Simulation summary

When silver orthosilicate (space group P4_2/n, #86) is calculated with HSE06, with r2SCAN's spin-orbit correction, the calculated band gap in the photodiode is 1.84 eV.
We ran DFT-r2SCAN on Ba2Si (space group Pnma) and found that its formation energy is -0.4 eV/atom. Experiment gives Ba2Si (Pnma) a formation enthalpy of -107 kJ/mol (powder, Knudsen effusion vapour pressures).
When Mn2V3O8 (space group P4332) is calculated with r2SCAN+U (remark: the magnetic order is undecided), the net magnetic moment is 1.0 μB/atom.
We ran r2SCAN+rVV10 on Hf2Se3 (space group Cc, #9) and found that its shear modulus is 49 GPa and its Young's modulus is 122 GPa.